{"formula": "LiYbPb intermetallic", "sg": "P-6m2, hexagonal", "xc": "r2SCAN meta-GGA", "atomic volume [Å³ per atom]": 24.6, "experimental value": "volume = 25.42 Å³/atom (293 K, diffraction)"}
{"formula": "chalcopyrite As2SnZn", "case": "(001)-plane biaxial strain: -1.5%", "xc": "r2SCAN+D3(BJ)", "theoretical band-gap energy [eV]": 0.35, "experimental value": "unstrained As2SnZn (I-42d): band gap = 0.7 eV (polycrystal, thermal gap from Arrhenius slope of high-temperature conductivity)"}
{"formula": "Ca3Zn2Ga intermetallic", "sg": "P-3m1, trigonal", "case": "(10-10)-plane biaxial strain: -0.5%", "xc": "GGA-PBEsol", "atomic volume [Å³ per atom]": 23.4}
{"formula": "1T-CrS2", "xc": "DFT-LDA", "remark": "doubtful: it includes the strain energy of another functional's geometry", "enthalpy of formation [eV/atom]": -0.83}